Computed values

compound, symmetry, case, method, remark, result, experimental value
TiHf2CN2, Imm2, -, GGA-PBE, -, formation energy -1.52 eV atom⁻¹, -
InAl5P6, P3m1, -, GFN1-xTB (tight binding), -, lowest ω_opt(Γ) (< 0 if imaginary) 40.07 1/cm, -
C15 CaPt2, Fd-3m, -, r²SCAN, -, incompressibility 148 GPa, -
BiSb, P21/m, -2% uniaxial strain along [001], PBE+D3, -, average volume per atom 33.1 Å³/atom, -
PbGeCS, P3m1, "-1.5% biaxial strain in the (0001) plane, other dimensions held", PBE+D3, -, E_strain 7.179 meV/atom; average in-plane stress (tensile positive) -3.718 GPa, -
SnC5, P3m1, -, optB88-vdW, -, formation energy 1.12 eV atom⁻¹, -
Al3GaInAs5, Imm2, -, revPBE+D3(BJ), -, CBM effective mass 0.08 m₀, -
MnSe2, Pa-3, +3% biaxial strain in the (001) plane, GGA-PBEsol, not the ground state, crystallographic density D_x 6.913 g/cm³; average nearest-neighbor distance 2.406 Å; d_min(Se–first shell) 2.406 Å; largest Se–ligand distance in the first coordination shell 2.610 Å; strain perpendicular to the (001) plane -0.915 %, -
FeRuBi2O6, R3, -3% biaxial strain in the (11-20) plane, SevenNet-0 (machine-learned potential), -, average volume per atom 12.7 Å³/atom, -
CdPd2Pt, C2/m, -, GGA-PBEsol, -, lattice parameter a 9.184 Å; b-axis length 2.834 Å; c-axis length 4.878 Å; crystallographic density D_x 13.84 g/cm³; average nearest-neighbor distance 2.767 Å; β (conventional cell) 100.3 degrees, -
MnVTa2, P2/m, "+2% biaxial strain in the (001) plane, other dimensions held", revPBE, -, calculated energy gap 0.00 eV, -
MgPbS2, R3m, at 6 GPa, rev-vdW-DF2, -, CBM effective mass 0.50 m₀, -
SnSiO4, Cmmm, +1.6% uniaxial strain along [100], GW (G0W0 from PBE), -, calculated direct band gap 3.969 eV, -
Cs2S3, Cmc21, on the lattice of Cs2Se3, GGA-PBEsol, -, static relative permittivity 8.2, -
FeScO2Cl2, -, sheet, GGA-PBE, not the ground state, maximum atom-resolved spin moment 4.130 Bohr magnetons, -
Li2CuO2, C2/m, -, SevenNet-0 (machine-learned potential), -, formation energy -1.27 eV atom⁻¹, "Li2CuO2 (Immm): formation enthalpy -780.6 kJ/mol (powder, 298 K, HCl solution calorimetry at room temperature)"